DFT results

Experiment gives the (001) surface of Cu (Fm-3m) a work function of 4.59 eV (fcc, single crystal, (001) face). When copper (001) in Fm-3m, no. 225 (5.3 Å thick) is calculated with GGA-PBEsol, the work function is 4.8 eV. Measurements on PtSi (Pnma) find a work function of 4.97 eV. When orthorhombic platinum silicide (001) in Pnma, no. 62 (5.9 Å thick) is calculated with GGA-PBE, the work function is 4.7 eV. When the (100) surface of Ca3GaAl2Sb in Imm2 (6.5 Å film) is calculated with LDA, the work function is 3.7 eV. Experimentally, TiSi2 (Fddd) has a work function of 3.95 eV. When C54 titanium disilicide (001) in Fddd, no. 70 (8.6 Å thick) is calculated with revPBE, the work function is 3.6 eV. We ran LDA on the (001) surface of FeB-type TiSi in Pnma (9.9 Å film) and found that its work function is 4.3 eV. When a platinum atom occupying a titanium lattice site in a sheet of titanium oxybromide (Pt doping level: 12.5%) is calculated with r²SCAN (remark: doubtful), the work function is 5.0 eV. When a phosphorus atom occupying a selenium lattice site in a sheet of HfSeTe (+2.4% in-plane biaxial strain, 12.5% P doping) is calculated with PW91, the work function is 5.5 eV. When the (110) surface of NiAl (Pm-3m) is measured, the work function is 4.81 eV (CsCl structure (B2), (110) face, photoemission low-energy cutoff). We ran LDA on B2 nickel monoaluminide (110) (6.1 Å thick) and found that its work function is 4.9 eV. When ScCd3 (0001) in P6_3/mmc, no. 194 (4.8 Å thick) is calculated with r²SCAN, the work function is 4.1 eV. We ran rev-vdW-DF2 on the (11-20) surface of InBNSb in P3m1 (5.4 Å film) and found that its work function is 4.7 eV. We ran GGA-PBEsol on Au3CuSn4 (100) in C2/m, no. 12 (10.8 Å thick) and found that its work function is 4.6 eV. We ran GGA-PBE on a (111) slab of silver (approximately 10 Å thick) and found that its work function is 4.4 eV.